Computed values

- Ca2Cu4AlGe3 [#21], Ag_Cu (site 3 of 3), substituted fraction x = 1/12: DFT-r2SCAN density of states within about 0.4 eV of the Fermi level 0.371 states/eV per atom
- wolframite-type magnesium tungstate, P_O (next to 1 W), substituted fraction x = 1/16: HISS computed widest gap near the Fermi level 2.621 eV, computed gap between filled and empty levels 2.621 eV, net spin moment of the cell 1 μB, largest spin moment on one atom 0.439 μB [experiment: undoped MgWO4 (wolframite, monoclinic, P2/c): band gap = 4.06 eV]